Computed values

Ta₂NbC₃ (Immm, orthorhombic)
functional: rev-vdW-DF2
near-Fermi-level density of states (DOS, window half-width ≈ 0.4 eV): 0.323 states/eV per atom

Sb₃GaSe₄Te₂, two-dimensional (2D) nanosheet
functional: DFT-PBE
remark: doubtful
ionisation energy: 5.09 eV

Pd4Te3S5 (R3)
functional: DFT-PBE
remark: doubtful: the cell and its end members may not have kept one structure
alloy formation enthalpy from the Pa3̄ parent compounds PdTe₂ and PdS₂: 32.48 meV atom⁻¹

double perovskite LiBa₂ReO₆(110) (Fm3̄m, cubic), d_slab = 11.4 Å
functional: HSE06@PBE
calculated minimum direct band gap: 3.352 eV

Tl₂Ga₂SeTe₃ (Fmm2, orthorhombic), neutral missing selenium atom (v(Se)), 32-atom supercell, referenced to the pure elements
functional: DFT (LDA)
defect formation energy: 2.22 eV

CuIn₂(010) (C2/m, monoclinic), d_slab = 5.2 Å
functional: DFT-PBEsol
average distance from each atom to its closest neighbor: 2.608 Å
slab thickness between the outermost nuclei: 3.470 Å
shortest interatomic contact: 2.428 Å

B₂Te₅ (I4/m, tetragonal)
functional: HSE06+D3(BJ)
calculated largest gap near EF: 1.349 eV
calculated highest occupied to lowest unoccupied eigenvalue gap: 1.349 eV

YAgSi (P-62m), (10-10) surface, 6.0 Å film
functional: DFT-PBEsol
average distance from each atom to its closest neighbor: 2.715 Å
slab thickness between the outermost nuclei: 4.873 Å
shortest interatomic contact: 2.641 Å

PtCu₂(100) (I4/mmm, tetragonal), d_slab = 5.5 Å
functional: PET-OMat-S (machine-learned potential)
surface energy: 1.67 J m⁻²

PtPdSi₂(010) (P2₁/m, monoclinic), d_slab = 5.4 Å
functional: DFT-PBE
average distance from each atom to its closest neighbor: 2.400 Å
slab thickness between the outermost nuclei: 3.409 Å
shortest interatomic contact: 2.377 Å

GaNbO4 (Pmc21), neutral Ga vacancy, 24-atom cell
functional: PBE0@PBE
calculated largest gap near EF: 3.868 eV
calculated highest occupied to lowest unoccupied eigenvalue gap: 3.868 eV
net μ_spin per cell: 1 Bohr magnetons
largest atomic spin magnetic moment: 0.379 Bohr magnetons

hexagonal InGaO3 (P63/mmc)
functional: DFT-PBE
remark: doubtful: it includes the strain energy of another functional's geometry
formation energy per atom: -1.68 eV per atom

hexagonal lutetium oxide(101̄1), d_slab = 8.1 Å
functional: vdW-DF-C09
surface energy: 1.34 J m⁻²

CaSrO₄(100) (I422, tetragonal), d_slab = 9.7 Å
functional: PBE0@PBE
calculated minimum direct band gap: 4.780 eV

Ag2InGaSe4 (I-4), (100) surface, 12.0 Å film
functional: DFT-r2SCAN
CBM depth below vacuum: 5.13 eV

InGaS₂ (R3m, rhombohedral), two-dimensional (2D) nanosheet, number of layers: 1
functional: r2SCAN+rVV10
remark: doubtful
ionisation energy: 6.86 eV

GeSiO₄ (Cmmm, orthorhombic)
functional: HSE06@PBE
calculated energy band gap: 5.13 eV

Rb3Bi (P63/mmc), (0001) surface, 11.6 Å film
functional: PET-OMat-S (machine-learned potential)
surface energy: 0.13 J m⁻²

AgCuNiSn (Pm)
functional: PET-OMat-S (machine-learned potential)
bulk modulus B: 106 GPa

Nb2Mn (P-3m1)
functional: SevenNet-0 (machine-learned potential)
stiffness matrix element C44: 31.53 GPa
VRH Poisson's ratio: 0.414
polycrystalline P-wave velocity: 4.775 km s⁻¹
transverse sound velocity vt of the polycrystalline aggregate: 1.825 km s⁻¹
ΘD (elastic): 243.6 K

AgCu(001) (P4/nmm, tetragonal), d_slab = 14.3 Å
functional: DFT (LDA)
near-Fermi-level density of states (DOS, window half-width ≈ 0.2 eV): 0.307 states/eV per atom

cuprostibite (dicopper antimonide), (001) face, d_slab = 6.2 Å
functional: WC
calculated energy band gap: 0.00 eV
experimental value: bulk Cu2Sb (P4/nmm): band gap 0 eV (a metal, no gap)

Nb2SSe3 (P3m1), As substituting for S, 1 in 4
functional: PBE+D3(BJ)
ΔE_sub: 1.93 eV

NiSi₃P₄ (I4̄2m, tetragonal), neutral phosphorus self-interstitial (Pᵢ), 32-atom supercell, referenced to the pure elements
functional: DFT-PBEsol
defect formation energy: 2.52 eV